Formula; Symmetry; System; Method; Remark; Result; measured
vanadium(III) oxyfluoride; Pmmn; 2D form, 2-layer stack; PBE+D3(BJ); -; cleavage energy E_cl 0.42 J/m²; -
MnS; R-3m; Cd substituting for Mn, 1 in 14; GGA-PBE; -; "net magnetic moment of the simulation cell (spin only) 5 μ_B; maximum atom-resolved spin moment 4.074 μ_B"; -
indium gallium aluminum phosphide InGaAlP₃; P3m1; Cd_In center, substituted fraction x = 1/4; B3LYP; doubtful: the k-mesh, or the interpolation on it, may be too coarse; "theoretical widest gap in the density of states around E_F 1.632 eV; net magnetic moment of the simulation cell (spin only) 0.000 μ_B; maximum atom-resolved spin moment 0.000 μ_B"; -
copper indium gallium oxide Cu₂InGaO₄; P-3m1; -; MACE-MPA-0 (machine-learned potential); -; cell volume per atom 12.9 Å^3/atom; -
titanium platinum silicide TiPtSi; F-43m; (110) face, 10.4 Å thick layer; revPBE; -; IP 4.06 eV; -
rocksalt lanthanum monoantimonide; Fm-3m; (110) face, 11.4 Å thick layer; GGA-PBEsol; -; average DOS within approximately ±0.2 eV of the Fermi level 0.397 states/eV per atom; -
gallium germanium telluride; R-3m; -; r²SCAN+D3(BJ); doubtful: it includes the strain energy of another functional's geometry; formation energy from the elements -0.28 eV atom⁻¹; -
B1 lead monotelluride; -; -; GFN1-xTB (tight binding); -; cell volume per atom 30.1 Å^3/atom; volume 33.73 Å³/atom (diffraction)
zincblende gallium(III) antimonide; -; (110) face, 10.8 Å thick layer; GGA-PBE; -; electron affinity (EA) 3.79 eV; electron affinity 4.06 eV (single crystal, (110) face, photoelectric threshold minus gap)
tantalum digermanide; P6₂22; -; GGA-PBEsol; -; formation energy from the elements -0.33 eV atom⁻¹; -
Hf₂ZrS₃Se₃; Cm; 2D form, layer count 1; vdW-DF-C09; doubtful; electron affinity (EA) 5.15 eV; -
HfZrGe₂O₈; I-4; Ga_Ge center (site 2 of 2), substituted fraction x = 1/4; PET-OMat-S (machine-learned potential); -; substitutional energy 1.43 eV; -
ilmenite-type MnGeO3; R-3; Ga substituting for Mn, 1 in 8; r²SCAN; doubtful: the moment doesn't fit the electron count, so bands are partly filled on this k-mesh; "net magnetic moment of the simulation cell (spin only) 4.519 μ_B; maximum atom-resolved spin moment 4.512 μ_B"; -
Na3AsSe3; P213; I substituting for Se, 1 in 12; PBEsol0; doubtful; theoretical widest gap in the density of states around E_F 2.037 eV; -
YB₂C₂; P4/mbm; Cl_B center, substituted fraction x = 1/16; PET-OMat-S (machine-learned potential); -; substitutional energy 5.17 eV; -
tin germanide SnGe; R-3m; (0001) face, hydrogen-terminated film, 7.2 Å thick; GGA-PBEsol; -; work function φ 4.62 eV; -